{"formula": "SnAl2O4", "sg": "No. 40", "xc": "r²SCAN", "average volume per atom [Å³/atom]": 14.1}
{"formula": "NiCoSi", "sg": "No. 62", "xc": "r²SCAN", "average volume per atom [Å³/atom]": 10.6}
{"formula": "lautite (CuAsS)", "xc": "r2SCAN+rVV10", "average volume per atom [Å³/atom]": 19.0, "observed": "volume = 19.35 Å³/atom (298 K, diffraction)"}
{"formula": "Be3Fe", "sg": "No. 139", "case": "ISPIN = 1", "xc": "r²SCAN", "average volume per atom [Å³/atom]": 8.2}
{"formula": "BaP3", "sg": "No. 12", "xc": "r2SCAN+rVV10", "average volume per atom [Å³/atom]": 24.6}
{"formula": "PdPbO2", "sg": "No. 74", "xc": "r2SCAN+rVV10", "average volume per atom [Å³/atom]": 15.0, "observed": "volume = 15.05 Å³/atom (diffraction)"}
{"formula": "Mg4Pt2Ag", "sg": "R-3m", "xc": "r²SCAN", "average volume per atom [Å³/atom]": 18.0}
{"formula": "ErNbSi", "sg": "I4/mmm", "xc": "r²SCAN", "average volume per atom [Å³/atom]": 20.1}
{"formula": "NaBa2N", "sg": "R3m", "xc": "r²SCAN", "average volume per atom [Å³/atom]": 36.6}
{"formula": "InY2", "sg": "No. 194", "xc": "r²SCAN", "average volume per atom [Å³/atom]": 28.4, "observed": "volume = 28.26 Å³/atom (diffraction)"}
{"formula": "Ni3Ag3TeO8", "sg": "No. 12", "xc": "r²SCAN", "average volume per atom [Å³/atom]": 12.9}
{"formula": "Ga2Ni3Sc", "sg": "No. 194", "xc": "r²SCAN", "average volume per atom [Å³/atom]": 13.4}
{"formula": "Cu4BaO4", "sg": "No. 125", "xc": "r²SCAN", "average volume per atom [Å³/atom]": 14.8}
{"formula": "Rb2TeSe4", "sg": "C2/m", "xc": "r2SCAN+rVV10", "average volume per atom [Å³/atom]": 31.9}
{"formula": "NiSrTeO6", "sg": "No. 149", "xc": "HSE", "average volume per atom [Å³/atom]": 13.1}
{"formula": "dolomite-type SrSnB2O6", "xc": "r²SCAN", "average volume per atom [Å³/atom]": 11.9, "observed": "volume = 11.82 Å³/atom (diffraction)"}
{"formula": "InBa3As3", "sg": "No. 62", "xc": "r2SCAN+rVV10", "average volume per atom [Å³/atom]": 33.3, "observed": "volume = 32.86 Å³/atom (diffraction)"}
{"formula": "V3Ti", "sg": "No. 225", "case": "ISPIN = 1", "xc": "r²SCAN", "average volume per atom [Å³/atom]": 14.1}
{"formula": "Ni2Dy3Ge3", "sg": "No. 63", "xc": "r²SCAN", "average volume per atom [Å³/atom]": 18.8}
{"formula": "ordered CdTe0.25Se0.75", "sg": "No. 215", "xc": "HSE06+D3", "average volume per atom [Å³/atom]": 29.1}
{"formula": "Pt5Fe4", "sg": "No. 139", "xc": "r²SCAN", "average volume per atom [Å³/atom]": 14.2}
{"formula": "Co3Lu2Si5", "sg": "No. 15", "xc": "r²SCAN", "average volume per atom [Å³/atom]": 14.1}
{"formula": "MnIn2I8", "sg": "C2/c", "xc": "r2SCAN+U+rVV10", "average volume per atom [Å³/atom]": 40.8}
{"formula": "Ca3BN3", "sg": "No. 123", "xc": "r²SCAN", "average volume per atom [Å³/atom]": 14.6, "observed": "volume = 14.78 Å³/atom (diffraction)"}
{"formula": "InSn3Te4", "sg": "P4/mmm", "xc": "r²SCAN", "average volume per atom [Å³/atom]": 31.8}
{"formula": "SnAl2Cl8", "sg": "No. 15", "xc": "r2SCAN+rVV10", "average volume per atom [Å³/atom]": 27.7}
{"formula": "Rb2Se2", "sg": "No. 189", "xc": "r²SCAN", "average volume per atom [Å³/atom]": 39.4}
{"formula": "ordered In1.5Ga0.5O3", "sg": "No. 148", "xc": "HSE", "average volume per atom [Å³/atom]": 12.2}
{"formula": "antiperovskite Li3OBr", "sg": "No. 221", "xc": "r²SCAN", "average volume per atom [Å³/atom]": 12.3, "observed": "volume = 13.35 Å³/atom (diffraction)"}
{"formula": "Au3Pd20Ge6", "sg": "No. 225", "xc": "r²SCAN", "average volume per atom [Å³/atom]": 15.9}
{"formula": "B2 ThSb", "xc": "r²SCAN", "average volume per atom [Å³/atom]": 29.1, "observed": "ThSb (Fm-3m): volume = 31.52 Å³/atom (diffraction)"}
{"formula": "MoHfSb4", "sg": "No. 8", "xc": "HSE", "average volume per atom [Å³/atom]": 22.7}